DFT results

| compound | space group | measured | theory | remark | atomic volume [Å^3/atom] |
|---|---|---|---|---|---|
| Zn2Co3Ge2 | R-3m | - | MACE-MPA-0 (machine-learned potential) | - | 13 |
| Zr3Fe2Si4 | C2/m | - | DFT-PBEsol | - | 15 |
| BiBaSb | C2/c | - | DFT-HSE06 | - | 35 |
| Te4BiAs3Cl4 | Cm | - | HSE06+D3 | - | 29 |
| In3Rb | I-4m2 | - | DFT-r2SCAN | - | 35 |
| Zn2AuCu5Ba8 | Fmm2 | - | PET-OMAD-S (machine-learned potential) | doubtful: it relaxed to a cell whose proportions differ from the given one's by over 8% | 31 |
| Pt2ZrSe5Te | Cm | - | rVV10 | - | 25 |
| ordered Ru5Si0.5Ge0.5 | C2/m | - | DFT-PBEsol | - | 13 |
| CaNiAl | Pbcm | - | DFT-r2SCAN | - | 19 |
| SiO2 | R32 | SiO2 (P3221): volume = 12.58 Å³/atom (298 K, diffraction) | DFT (LDA) | - | 16 |
| Zr2Hf2S5O | Cm | - | DFT-PBEsol | - | 18 |
| CrAs2 (chromium diarsenide) | C2/m | - | DFT-PBEsol | - | 15 |
| Ga4Ni3CoPt4 | P-1 | - | PET-OMat-S (machine-learned potential) | - | 14 |
| Pd3CuZn | Cmcm | - | PET-OMat-S (machine-learned potential) | - | 14 |
| ordered AgSbSe0.5S2.5 | Cm | - | DFT-PBEsol | - | 24 |
| CrMn3Ni2 | Amm2 | - | MACE-MPA-0 (machine-learned potential) | - | 12 |
| ordered KInAs0.75P0.25 | P1 | - | r²SCAN+D3(BJ) | - | 30 |
| ordered Na2.5Li0.5As | C2/m | - | PET-MAD-S 1.6 (machine-learned potential) | - | 24 |
| RhCa2 | Fm-3m | - | DFT-PBEsol | - | 26 |
| Mg3Sc4Hf | P4/mmm | - | PET-MAD-S 1.6 (machine-learned potential) | - | 24 |
| CdNa2Br2Cl2 | Cmmm | - | vdW-DF-C09 | - | 26 |
| Zn2MgO3 | Pmn2_1 | - | DFT-PBEsol | - | 12 |
| Sr3STeSe | P2/m | - | DFT-PBEsol | - | 31 |
| ZnGeS3 | R-3 | - | r²SCAN+D3(BJ) | - | 19 |
| D03 WTa3 | - | - | DFT-r2SCAN | - | 17 |
| TlMg2 | P-62m | - | CHGNet 0.3.0 (machine-learned potential) | doubtful: it relaxed to a cell whose proportions differ from the given one's by over 8% | 24 |
| CuRu2Ti3 | P4/mmm | - | DFT-PBEsol | - | 14 |
| PbO (lead(II) oxide) | P4/nmm | volume = 19.83 Å³/atom (295 K, diffraction) | r²SCAN+D3(BJ) | - | 20 |
| Al5NiPt2Cu2 | Amm2 | - | DFT-r2SCAN | - | 13 |
| Al2PdTi3 | Cmmm | - | EAM (force field) | doubtful: it relaxed to a cell whose proportions differ from the given one's by over 8% | 17 |
| MoRuGe2 | P21 | - | DFT-r2SCAN | - | 15 |
| ordered Sn0.75Ge0.25SSe | Pm | - | HSE06+D3 | - | 24 |